Task: estimate the r²SCAN+U result for Cl6KNpTl (P-31c, trigonal).
Answer: cell volume per atom 35 A^3/atom

Task: estimate the r²SCAN result for AlFe3 (Immm, orthorhombic).
Answer: cell volume per atom 12 A^3/atom

Task: estimate the r²SCAN result for K2RhO2F (P-3m1).
Answer: cell volume per atom 14 A^3/atom

Task: estimate the r²SCAN+rVV10 result for NH4NiMoSe4 (P1).
Answer: cell volume per atom 17 A^3/atom

Task: estimate the r²SCAN+rVV10 result for C3H6IN3S2 (C2/c).
Answer: cell volume per atom 13 A^3/atom
Experimentally, it has a volume of 13.44 Å³/atom (150 K, diffraction).

Task: estimate the r²SCAN result for CaPt4Sn12 (Im-3, cubic).
Answer: cell volume per atom 25 A^3/atom

Task: estimate the r²SCAN result for Ca2Ge2In (P4/mbm, tetragonal).
Answer: cell volume per atom 24 A^3/atom

Q: What does r²SCAN give for Al7Au2Ca3 (R-3m, rhombohedral)?
A: The cell volume per atom is 20 A^3/atom.

Task: estimate the r²SCAN+U result for AgAuNi2O4 (P-6m2, hexagonal).
Answer: cell volume per atom 12 A^3/atom

Task: estimate the r²SCAN+rVV10 result for dashkovaite (C2H6MgO6).
Answer: cell volume per atom 9 A^3/atom

Task: estimate the r²SCAN+rVV10 result for Ag2Cl9Rb3Rh (P-3m1, trigonal).
Answer: cell volume per atom 25 A^3/atom

Q: What does r²SCAN+rVV10 give for As2CdGeRb (P-1, triclinic)?
A: The cell volume per atom is 27 A^3/atom.
Experimentally, it has a volume of 27.30 Å³/atom (173 K, diffraction).

Task: estimate the r²SCAN result for Co3FeSi4Y2 (P-4m2, tetragonal).
Answer: cell volume per atom 15 A^3/atom

Q: What does r²SCAN give for F2IK (R-3m, rhombohedral)?
A: The cell volume per atom is 26 A^3/atom.

Task: estimate the r²SCAN+U result for Cu2NiMn3(PO4)6 (P1).
Answer: cell volume per atom 11 A^3/atom

Task: estimate the r²SCAN result for Cu3SSe (Ama2, orthorhombic).
Answer: cell volume per atom 21 A^3/atom

Task: estimate the r²SCAN result for HfGaAl (Imma).
Answer: cell volume per atom 17 A^3/atom

Task: estimate the r²SCAN+rVV10 result for BaTiTe3 (C2221).
Answer: cell volume per atom 32 A^3/atom

Task: estimate the r²SCAN result for CGe2Y4 (Cmce, orthorhombic).
Answer: cell volume per atom 24 A^3/atom

Task: estimate the r²SCAN result for O12P4Sn (C2/c, monoclinic).
Answer: cell volume per atom 13 A^3/atom

Q: What does r²SCAN+U+rVV10 give for I6NiTl2 (C2/m, monoclinic)?
A: The cell volume per atom is 35 A^3/atom.

Q: What does r²SCAN give for Ag8LaSn3 (P3m1, trigonal)?
A: The cell volume per atom is 21 A^3/atom.

Task: estimate the r²SCAN result for Ba2InIrO6 (Fm-3m, cubic).
Answer: cell volume per atom 14 A^3/atom
In the lab, Ba2InIrO6 (P-3m1) shows a volume of 14.56 Å³/atom (diffraction).

Q: What does r²SCAN give for Au2InPt (P4/mmm, tetragonal)?
A: The cell volume per atom is 18 A^3/atom.